Calculated properties

r²SCAN+rVV10+SOC predicts that a sheet of MoS2 (remark: without LO-TO splitting) has a maximum zone-center phonon frequency (no LO-TO splitting) of 473 cm^-1.

r2SCAN predicts that As1 Ca1 Cl1 Sr1 (No. 47) (remark: without LO-TO splitting) has a maximum zone-center phonon frequency (no LO-TO splitting) of 234 cm^-1.

PET-MAD-S 1.6 (machine-learned potential) gives In1 Li2 N1 (No. 63) (remark: doubtful: it relaxed to a cell whose proportions differ from the given one's by over 8%; without LO-TO splitting) a maximum zone-center phonon frequency (no LO-TO splitting) of 522 cm^-1.

MACE-MPA-0 (machine-learned potential) predicts that TaW2 (Fmmm) (+2.4% biaxial strain in the (001) plane) (remark: without LO-TO splitting) has a maximum zone-center phonon frequency (no LO-TO splitting) of 178 cm^-1.

revPBE predicts that gallium arsenide (GaAs) (+3% (001) biaxial strain, out-of-plane dimension fixed) (remark: without LO-TO splitting) has a maximum zone-center phonon frequency (no LO-TO splitting) of 234 cm^-1. In experiments on unstrained GaAs (F-43m), the highest zone-centre phonon is 268.2 cm⁻¹ (far-infrared ellipsometry).

LDA predicts that YNbO4 (Cmmm) (remark: without LO-TO splitting) has a maximum zone-center phonon frequency (no LO-TO splitting) of 807 cm^-1. As measured, YNbO4 (M fergusonite (monoclinic), C2/c) has a highest zone-centre phonon of 815 cm⁻¹ (powder, Raman-active modes only, Raman spectroscopy).

PET-OMat-S (machine-learned potential) predicts that Si8 Ta1 W2 Zr1 (No. 21) (remark: without LO-TO splitting) has a maximum zone-center phonon frequency (no LO-TO splitting) of 445 cm^-1.

PBEsol gives Rh2 Si2 Th1 (No. 139) (+1.2% (100) biaxial strain) (remark: without LO-TO splitting) a maximum zone-center phonon frequency (no LO-TO splitting) of 396 cm^-1.

SevenNet-0 (machine-learned potential) gives HfTaSi4 (Pmma) (remark: without LO-TO splitting) a maximum zone-center phonon frequency (no LO-TO splitting) of 390 cm^-1.

PBE gives Cs2NaYCl6 (Fm-3m) (remark: without LO-TO splitting) a maximum zone-center phonon frequency (no LO-TO splitting) of 271 cm^-1. As measured, it has a highest zone-centre phonon of 285 cm⁻¹ (Raman spectroscopy).

LDA predicts that Ge1 Si2 Sn1 (No. 25) (+1% (001) biaxial strain) (remark: without LO-TO splitting) has a maximum zone-center phonon frequency (no LO-TO splitting) of 445 cm^-1.

PBE predicts that Br2 Cl1 Tl3 (No. 187) (-2.4% (0001) biaxial strain) (remark: without LO-TO splitting) has a maximum zone-center phonon frequency (no LO-TO splitting) of 138 cm^-1.

SevenNet-l3i5 (machine-learned potential) gives titanium nitride (TiN) (ε = +2% along [001], all other strain components zero) (remark: without LO-TO splitting) a maximum zone-center phonon frequency (no LO-TO splitting) of 478 cm^-1.

PBE gives BaCd (Pm-3m) (remark: without LO-TO splitting) a maximum zone-center phonon frequency (no LO-TO splitting) of 81 cm^-1.

PBEsol gives Ta1 W1 (No. 67) (remark: without LO-TO splitting) a maximum zone-center phonon frequency (no LO-TO splitting) of 202 cm^-1.

PBE predicts that Ag1 Cl6 Cs2 Sc1 (No. 225) (remark: without LO-TO splitting) has a maximum zone-center phonon frequency (no LO-TO splitting) of 277 cm^-1.

PBE predicts that Ga1 In3 N4 (No. 215) (remark: without LO-TO splitting) has a maximum zone-center phonon frequency (no LO-TO splitting) of 570 cm^-1.

PBEsol gives Al1 Sn1 Sr1 (No. 194) (remark: without LO-TO splitting) a maximum zone-center phonon frequency (no LO-TO splitting) of 289 cm^-1.

PET-MAD-S 1.6 (machine-learned potential) predicts that Ga2 S1 Te1 (No. 166) (remark: without LO-TO splitting) has a maximum zone-center phonon frequency (no LO-TO splitting) of 180 cm^-1.

PBE predicts that Ga1 N2 Sc1 (No. 123) (remark: without LO-TO splitting) has a maximum zone-center phonon frequency (no LO-TO splitting) of 530 cm^-1.

PET-MAD-S 1.6 (machine-learned potential) predicts that Mo1 Ru1 (No. 187) (+1.6% (0001) biaxial strain, out-of-plane dimension fixed) (remark: without LO-TO splitting) has a maximum zone-center phonon frequency (no LO-TO splitting) of 131 cm^-1.

PBE predicts that RbScF4 (P4/mbm) (on the lattice of RbAlF4) (remark: without LO-TO splitting) has a maximum zone-center phonon frequency (no LO-TO splitting) of 668 cm^-1.

PBEsol gives Ge1 Si1 (No. 40) (-2% [010] uniaxial strain) (remark: without LO-TO splitting) a maximum zone-center phonon frequency (no LO-TO splitting) of 474 cm^-1. Experiment gives Si0.5Ge0.5 (diamond-type random alloy, Fd-3m) a highest zone-centre phonon of 490 cm⁻¹ (film, 300 K, Raman scattering).

r2SCAN predicts that B2 RuGa (No. 221) (remark: without LO-TO splitting) has a maximum zone-center phonon frequency (no LO-TO splitting) of 219 cm^-1.

PBEsol gives hcp osmium (+2% [11-20] uniaxial strain) (remark: without LO-TO splitting) a maximum zone-center phonon frequency (no LO-TO splitting) of 222 cm^-1.

MACE-MPA-0 (machine-learned potential) predicts that Au1 Th1 (No. 63) (remark: without LO-TO splitting) has a maximum zone-center phonon frequency (no LO-TO splitting) of 101 cm^-1.

Stillinger-Weber (force field) predicts that Cd2 Hg1 S3 (No. 156) (+2% (0001) biaxial strain) (remark: without LO-TO splitting) has a maximum zone-center phonon frequency (no LO-TO splitting) of 366 cm^-1.

GFN1-xTB (tight binding) predicts that Ge3 Sn1 (No. 186) (remark: without LO-TO splitting) has a maximum zone-center phonon frequency (no LO-TO splitting) of 237 cm^-1.

EAM (force field) gives Ag1 Al2 Cu1 (No. 164) (remark: without LO-TO splitting) a maximum zone-center phonon frequency (no LO-TO splitting) of 250 cm^-1.

PBE predicts that VTiC2 (P4/mmm) (remark: without LO-TO splitting) has a maximum zone-center phonon frequency (no LO-TO splitting) of 669 cm^-1.

MACE-MPA-0 (machine-learned potential) predicts that O6 Sn2 Ti1 Zr1 (No. 25) (remark: doubtful: it relaxed to a cell whose proportions differ from the given one's by over 8%; without LO-TO splitting) has a maximum zone-center phonon frequency (no LO-TO splitting) of 792 cm^-1.

r2SCAN gives carbon (C) (No. 227) (+2% (001) biaxial strain) (remark: without LO-TO splitting) a maximum zone-center phonon frequency (no LO-TO splitting) of 1291 cm^-1. In the lab, unstrained C (diamond, Fd-3m) shows a highest zone-centre phonon of 1331 cm⁻¹ (Raman).